Simulation summary

According to DFT-PBEsol, rock-salt VH (space group #225) has a cell volume per atom of 7.4 Å³ per atom.
According to WC, Mo$_6$O (space group #162) has a cell volume per atom of 14.3 Å³ per atom.
According to PBE+rVV10L, Co$_4$GeSi$_3$ (space group #146) (at p = 2.5 GPa) has a cell volume per atom of 11.1 Å³ per atom.
At the PET-OMat-S (machine-learned potential) level, hexagonal Li3Sb (space group P63/mmc) shows a cell volume per atom of 19.8 Å³ per atom. Experiment gives it a volume of 19.88 Å³/atom (diffraction).
At the MACE-MPA-0 (machine-learned potential) level, InVCSn (space group P3m1) (at 0.5 GPa) shows a cell volume per atom of 19.6 Å³ per atom.
According to DFT-PBEsol, Cu2NiSn (space group Amm2) (+2% biaxial strain in the (001) plane) has a cell volume per atom of 13.5 Å³ per atom. In experiments on unstrained Cu2NiSn (Fm-3m), the volume is 13.26 Å³/atom (diffraction).
According to r2SCAN+D4, 4H-ZnS (space group P63mc) has a cell volume per atom of 19.4 Å³ per atom. Experiment gives it a volume of 19.81 Å³/atom (4-layer polytype, diffraction).
At the WC level, Ba$_2$SnTiO$_6$ (space group #123) shows a cell volume per atom of 13.4 Å³ per atom.
According to rigid-ion Morse (force field), 2H-CuScO$_2$ has a cell volume per atom of 12.7 Å³ per atom. Experimentally, CuScO2 (P63/mmc) has a volume of 12.78 Å³/atom (11 K, diffraction).
At the PET-OMat-S (machine-learned potential) level, Pt2Al9 (space group P21/c) (+0.75% biaxial strain in the (001) plane) shows a cell volume per atom of 16.9 Å³ per atom.
According to DFT (r2SCAN), fcc Ru has a cell volume per atom of 13.6 Å³ per atom. As measured, Ru (P63/mmc) has a volume of 13.55 Å³/atom (diffraction).
At the DFT (LDA) level, Al$_2$AsSb (space group #160) shows a cell volume per atom of 25.6 Å³ per atom.
According to DFT-PBEsol, Mg$_2$SiO$_4$ (space group #164) ([0001] axis strained uniaxially by +1%) has a cell volume per atom of 10.5 Å³ per atom. In experiments on unstrained Mg2SiO4 (Pnma), the volume is 10.37 Å³/atom (295 K, diffraction).
According to PET-OMAD-S (machine-learned potential), Sr$_2$ZrTiO$_6$ (space group #124) ((001) biaxial strain, ε = +2%) has a cell volume per atom of 13.1 Å³ per atom.
At the WC level, CsAlO2 (space group Fd-3m) shows a cell volume per atom of 16.8 Å³ per atom. In the lab, it shows a volume of 16.60 Å³/atom (diffraction).
According to PET-OMat-S (machine-learned potential), AgCuCd (space group #74) ([001] axis strained uniaxially by +0.75%) has a cell volume per atom of 17.5 Å³ per atom.
According to DFT-PBE, In2Ca2AsSb (space group P4mm) has a cell volume per atom of 29.8 Å³ per atom.
According to r2SCAN+rVV10, lanarkite (Pb$_2$SO$_5$) ([010] axis strained uniaxially by -3%) has a cell volume per atom of 15.1 Å³ per atom. As measured, unstrained Pb2SO5 (C2/m) has a volume of 15.39 Å³/atom (diffraction).
According to SevenNet-0 (machine-learned potential), Sc$_3$Al$_5$N$_8$ (space group #6) has a cell volume per atom of 12.0 Å³ per atom.
At the rev-vdW-DF2 level, HfSiC$_2$ (space group #25) shows a cell volume per atom of 12.4 Å³ per atom.
At the DFT-PBEsol level, NaAgH$_2$O$_2$ (space group #28) ((010) biaxial strain, ε = +2.4%) shows a cell volume per atom of 10.5 Å³ per atom.
At the DFT (r2SCAN) level, Co$_4$NiSi$_{10}$ (space group #71) shows a cell volume per atom of 12.5 Å³ per atom.
At the DFT (LDA) level, SiC7 (space group P-43m) shows a cell volume per atom of 6.7 Å³ per atom.
At the vdW-DF-cx level, WS$_2$ (space group #205) shows a cell volume per atom of 17.0 Å³ per atom. Experiment gives WS2 (R3m) a volume of 17.74 Å³/atom (diffraction).